{"formula": "As2Se3", "sg": "C2/m", "case": "Na substituting for As (6-fold site), 1 in 12", "xc": "optB88-vdW", "calculated widest gap near the Fermi level [eV]": 0.787, "calculated gap between filled and empty levels [eV]": 0.000, "observed": "undoped As2Se3 (amorphous): optical gap 1.76 eV (298 K, Tauc gap)"}
{"formula": "clinoenstatite-type MgGeO3", "case": "substitutional boron impurity at the germanium site, 1 out of 8", "xc": "RS-DDH", "calculated widest gap near the Fermi level [eV]": 3.962, "calculated gap between filled and empty levels [eV]": 3.962, "net spin moment of the cell [μB]": 1, "largest spin moment on one atom [μB]": 0.731, "observed": "undoped MgGeO3 (Pbca): optical gap 5.68 eV (polycrystal, 295 K, diffuse reflectance)"}
{"formula": "YAlCO", "sg": "P63mc", "xc": "LDA", "calculated widest gap near the Fermi level [eV]": 1.265, "calculated gap between filled and empty levels [eV]": 1.265}
{"formula": "HgZn2S3", "sg": "R3", "case": "As substituting for S (site 2 of 4), 1 in 24", "xc": "AK13", "calculated widest gap near the Fermi level [eV]": 2.020, "calculated gap between filled and empty levels [eV]": 0.000}
{"formula": "Rh2O3(II)-type Al2O3", "case": "substitutional vanadium impurity at the aluminum site, 1 out of 16", "xc": "HISS", "calculated widest gap near the Fermi level [eV]": 4.923, "calculated gap between filled and empty levels [eV]": 4.923, "net spin moment of the cell [μB]": 2, "largest spin moment on one atom [μB]": 1.629, "observed": "undoped Al2O3 (α, R-3c): band gap 8.7 eV (single crystal)"}
{"formula": "MgVO3", "sg": "Cmcm", "case": "substitutional selenium impurity at the magnesium site, 1 out of 8", "xc": "HSE06", "remark": "doubtful", "calculated widest gap near the Fermi level [eV]": 1.274}
{"formula": "Be3ZnS2Se2", "sg": "Cmm2", "case": "neutral zinc self-interstitial, supercell size: 32 atoms", "xc": "HSE06", "calculated widest gap near the Fermi level [eV]": 1.944, "calculated gap between filled and empty levels [eV]": 1.944}
{"formula": "InGa5Se2S4", "sg": "Cm", "case": "Te substituting for Se (site 2 of 2), 1 in 6", "xc": "rVV10", "calculated widest gap near the Fermi level [eV]": 0.578, "calculated gap between filled and empty levels [eV]": 0.578}
{"formula": "KCrS2", "sg": "R3m", "case": "Zn substituting for Cr, 1 in 7", "xc": "r2SCAN", "calculated widest gap near the Fermi level [eV]": 1.865, "calculated gap between filled and empty levels [eV]": 0.000}
{"formula": "24R-SiC", "sg": "R3m", "case": "substitutional palladium impurity at the silicon site (site 6 of 8), with 3.12% palladium", "xc": "HSE12", "remark": "doubtful", "calculated widest gap near the Fermi level [eV]": 0.696, "observed": "undoped SiC (24R, R3m): band gap 2.73 eV (8 K, exciton energy gap)"}
{"formula": "triclinic NbS3", "case": "substitutional titanium impurity at the niobium site (site 2 of 2), 1 out of 8", "xc": "vdW-DF2", "calculated widest gap near the Fermi level [eV]": 0.253, "calculated gap between filled and empty levels [eV]": 0.000, "observed": "undoped NbS3 (P-1): band gap 1.0 eV (photoconduction edge)"}
{"formula": "Ga4Al3P7", "sg": "Imm2", "case": "Ge substituting for Ga (site 1 of 2), 1 in 8", "xc": "HSE06", "calculated widest gap near the Fermi level [eV]": 1.752, "calculated gap between filled and empty levels [eV]": 0.000}